First-principles data

- Mg₂GaIn₃O₈ in No. 166: MACE-MPA-0 (machine-learned potential) bulk modulus 131 GPa
- L12 LaPd₃: LDA near-Fermi-level density of states (DOS, window half-width ≈ 0.2 eV) 0.229 states/eV per atom, mean magnitude of the group velocity on the Fermi surface 7.683 10⁵ m/s, Hill shear modulus 58.02 GPa, Young's modulus (Voigt–Reuss–Hill average) 153.6 GPa, c11 214.1 GPa, c12 111.1 GPa
- rutile chromium dioxide in No. 136, -2.4% biaxial (110) strain at constant perpendicular cell length: PET-OMat-S (machine-learned potential) E_strained − E_unstrained 21.04 meV atom⁻¹, mean in-plane normal stress in the tension-positive convention -15.10 GPa
- ZnSc₂S₂Se₂ in No. 35: SevenNet-0+D3(BJ) (machine-learned potential) Hill shear modulus 11.69 GPa, Young's modulus (Voigt–Reuss–Hill average) 31.79 GPa, Poisson's ratio (Voigt–Reuss–Hill average) 0.360, longitudinal wave velocity of the polycrystalline aggregate 3.915 km s⁻¹, transverse elastic wave velocity in the polycrystal 1.831 km s⁻¹, Debye temperature ΘD from the average sound velocity 208.0 K
- hcp palladium in No. 194, -1% (10-10) biaxial strain: EAM (force field) min. optical phonon freq. at Γ (imag. as negative) 84.89 cm-1
- Al₄SbPS₃ in No. 187, under 2 GPa: PBE unit cell dimension a 7.616 Å, c-axis lattice parameter 3.678 Å, D_calc 3.208 g/cm³, mean nearest-neighbour (NN) spacing 2.437 Å, shortest P–neighbor distance in the first coordination shell 2.338 Å, largest P–ligand distance in the first coordination shell 2.338 Å
- WMoS4 in R3m, +1% uniaxial strain along [11-20]: PBE+D3(BJ) (remark: doubtful) average electron effective mass 0.62 mₑ
- Pb5Ge11 in P3m1, +3% biaxial strain in the (0001) plane, other dimensions held: r2SCAN calculated band gap Eg 0.00 eV
- niobium oxide diiodide, ultrathin sheet: AM05 (remark: doubtful) IP 4.94 eV
- PtAgCu₂ in No. 166: PBE near-Fermi-level density of states (DOS, window half-width ≈ 0.2 eV) 0.331 states/eV per atom, mean magnitude of the group velocity on the Fermi surface 8.993 10⁵ m/s
- Ba₂RuTaO₆ in No. 123: PBEsol formation energy -2.58 eV atom⁻¹
- cubic perovskite barium stannate, starting from the Pm-3m structure: MACE-MPA-0+D3(BJ) (machine-learned potential) bulk modulus 140 GPa; vs experiment: bulk modulus 178 GPa (cubic perovskite, powder, high-pressure x-ray diffraction)